## InAl3O6 (Cm), (010) plane strained biaxially by +2.4%, remaining dimensions unchanged
r2SCAN results
calculated min. direct gap: 3.920 eV

## Sr2Ga3Al5 (P2), at a pressure of 3 GPa
PBEsol results
density of states within about 0.2 eV of the Fermi energy: 0.233 states/eV per atom

## YbMg2Bi2 (P-3m1), (0001) in-plane biaxial strain of +1.2%
PBE results
remark: 4f levels left out
E(ε) − E(0): 2.127 meV atom⁻¹
half-trace of the in-plane stress tensor (compression negative): 0.936 GPa

## SnCO4 (C2/m)
SevenNet-0 (machine-learned potential) results
formation enthalpy: -1.1 eV per atom

## Ba2ZrTiO6 (P4/mmm), +3% biaxial strain in the (110) plane
PBE results
average volume per atom: 15 Å³ per atom

## LuSi2 (P6/mmm), +1.5% biaxial strain in the (0001) plane
PBE+D3 results
density of states within about 0.2 eV of the Fermi energy: 0.516 states/eV per atom
mean magnitude of the group velocity on the Fermi surface: 7.176 10⁵ m/s
E(ε) − E(0): 3.749 meV atom⁻¹
half-trace of the in-plane stress tensor (compression negative): 2.862 GPa

## Al4Se3S (P3m1), under uniaxial strain of +1% in the [11-20] direction
r²SCAN+D3(BJ)-ATM results
average volume per atom: 24 Å³ per atom

## columbite titanium dioxide, (100) in-plane biaxial strain of -1.5%
MACE-MPA-0 (machine-learned potential) results
average volume per atom: 10 Å³ per atom
experimental value: unstrained TiO2 (P42/mnm): volume = 10.38 Å³/atom (diffraction)

## CoNi3 (R-3m)
LDA results
net magnetization: 0.8 μB per atom
experimental value: CoNi3 (Fm-3m): saturation moment per atom = 0.9 μB (extrapolated to 0 K and infinite field, magnetic induction)

## LuAuSn (P6_3mc), at a pressure of 6 GPa
WC results
calculated band gap Eg: 0.0 eV

## Rb3HI2 (P4/mmm)
PBE+D3(BJ) results
remark: doubtful
harmonic average of the effective mass of holes over crystal directions: 3.402 mₑ

## TiMo3Co8 (P-4m2), +2% biaxial strain in the (001) plane
PBEsol results
net magnetization: 0.3 μB per atom

## Nb2HfN3 (Immm), at 3 GPa
PBEsol results
density of states within about 0.2 eV of the Fermi energy: 0.316 states/eV per atom

## Al2YScO6 (P3m1)
MACE-MPA-0 (machine-learned potential) results
average volume per atom: 11 Å³ per atom

## ZrO2 (Pca21), +0.8% uniaxial strain along [001]
PBE results
maximum first-shell Zr–neighbour separation r_max: 2.304 Å
avg. transverse strain εT: -0.183 %

## HfZrS3Se (P3m1)
PBE+D3(BJ) results
elastic modulus C13: 9.09 GPa
elastic modulus C33: 45.57 GPa
elastic modulus C44: 12.90 GPa
isotropic Poisson ratio (VRH): 0.213

## PbSi3CGe3 (Pmm2)
LAK results
average volume per atom: 21 Å³ per atom

## LaTiSi2 (Pmn2_1)
PBEsol results
calculated band gap Eg: 0.0 eV

## rutile GeO2 (P42/mnm), +2% uniaxial strain along [100]
PBEsol results
lattice parameter c: 2.877 Å
theoretical density: 6.102 g cm⁻³
⟨dNN⟩: 1.884 Å
shortest bond length from O to its first coordination sphere: 1.884 Å
maximum first-shell O–neighbour separation r_max: 1.931 Å
avg. transverse strain εT: -0.642 %
experimental value: unstrained GeO2 (rutile, P42/mnm): density = 6.2777 g/cm³ (298 K, X-ray density); unstrained GeO2 (tetragonal, P42/mnm): a = 4.396, c = 2.863 Å

## Ba6SiGeO10 (I-42m), (110) in-plane biaxial strain of +0.5%
MACE-MPA-0 (machine-learned potential) results
E(ε) − E(0): 0.350 meV atom⁻¹
half-trace of the in-plane stress tensor (compression negative): 0.622 GPa

## Al4AsSb3 (Cm), at a pressure of 0.5 GPa
LAK results
calculated band gap Eg: 1.4 eV

## ZrSn2S6, sheet, lattice fixed to that of TiSn2S6
PBEsol results
E_vac − E_CBM: 5.6 eV

## Y2ScInN4 (R-3m)
r2SCAN results
lowest ω_opt(Γ) (< 0 if imaginary): 95.04 cm^-1

## Cs3CuS (P63/mmc)
SevenNet-l3i5 (machine-learned potential) results
remark: doubtful: it relaxed to a cell whose proportions differ from the given one's by over 8%
elastic modulus C11: 8.26 GPa
elastic modulus C12: 3.73 GPa
elastic modulus C13: -2.92 GPa
elastic modulus C33: 12.90 GPa
elastic modulus C44: -1.27 GPa

## Rh2NiCu (Cm)
PBE results
density of states within about 0.2 eV of the Fermi energy: 1.446 states/eV per atom
mean magnitude of the group velocity on the Fermi surface: 2.060 10⁵ m/s

## CsMgMnF6 (Imma)
PBE+U results
largest atomic spin magnetic moment: 3.810 μB

## MgZnO2 (R3m), +1.5% biaxial strain in the (0001) plane, other dimensions held
PBE results
lowest ω_opt(Γ) (< 0 if imaginary): 123.1 cm^-1
mean high-frequency relative permittivity: 3.894

## silica (P1), (001) plane strained biaxially by +2%, remaining dimensions unchanged
Tersoff (force field) results
E(ε) − E(0): 6.483 meV atom⁻¹
half-trace of the in-plane stress tensor (compression negative): 2.712 GPa

## WMoO6 (P2_1), (001) in-plane biaxial strain of -2%
PBEsol results
calculated band gap Eg: 1.1 eV

## RbNaH2O2 (Pm)
PBE results
arithmetic mean of the Voigt and Reuss shear moduli: 5.71 GPa
Young's modulus (Voigt–Reuss–Hill average): 14.88 GPa

## Ta4BC (P4/mcc)
r2SCAN results
density of states within about 0.4 eV of the Fermi energy: 0.404 states/eV per atom
energy per atom referenced to the I422 atomic arrangement: -15.47 meV atom⁻¹

## Ba2SrHf3O9 (P4/mmm)
PBE results
theoretical density: 7.853 g cm⁻³
⟨dNN⟩: 2.259 Å
unit-cell parameter a: 4.187 Å
average distance from the Hf site to its first coordination shell: 2.092 Å